Calculated properties

GeF4 (I4/mmm), at 2 GPa by PBE+D3(BJ) => cell volume per atom 12 Å^3/atom [observed: GeF4 (I-43m) at ambient pressure: volume = 16.50 Å³/atom (diffraction)]
NiAuSn6Bi2 (C2, no. 5) by r2SCAN+rVV10 => cell volume per atom 25 Å^3/atom
LuNaSSe (I41md, no. 109), [110] axis strained uniaxially by +1.5% by PBE+D3 => cell volume per atom 22 Å^3/atom
Ga3AlPAs3 (Cm), +1.6% biaxial strain in the (010) plane by r²SCAN => cell volume per atom 23 Å^3/atom
Au2CuSn3 (P-3m1, no. 164), [1-100] axis strained uniaxially by +2% by GGA-PBEsol => cell volume per atom 21 Å^3/atom
t-ZrO2 by PBEsol+SOC => cell volume per atom 11 Å^3/atom [observed: volume = 11.13 Å³/atom (diffraction)]
Co3NiSi8 (I4/mmm, no. 139), under biaxial strain of +1.5% in the (001) plane by GGA-PBEsol => cell volume per atom 13 Å^3/atom
ordered In1.5Al0.5O3 (Cm, no. 8), at 4 GPa by GGA-PBE => cell volume per atom 13 Å^3/atom
Ba2BiNbO6 (Fm-3m) by LDA => cell volume per atom 15 Å^3/atom
InSbSTe2 (R3m, no. 160) by LDA => cell volume per atom 27 Å^3/atom
CuSe (Fm-3m, no. 225) by PBE+D3(BJ) => cell volume per atom 16 Å^3/atom [observed: CuSe (P63/mmc): volume = 19.31 Å³/atom (diffraction)]
ordered FeSe0.5Te0.5 (P-3m1, no. 164) by GGA-PBE => cell volume per atom 17 Å^3/atom
CsRbAl2Cl6 (F-43m) by GGA-PBEsol => cell volume per atom 27 Å^3/atom
Te (Pm-3m, no. 221), at 1.5 GPa by LDA => cell volume per atom 30 Å^3/atom [observed: Te (P3121) at ambient pressure: volume = 33.99 Å³/atom (diffraction)]
TaPbCSn (P3m1, no. 156) by rev-vdW-DF2 => cell volume per atom 20 Å^3/atom
SiGe (P-6m2) by MACE-MPA-0 (machine-learned potential) => cell volume per atom 22 Å^3/atom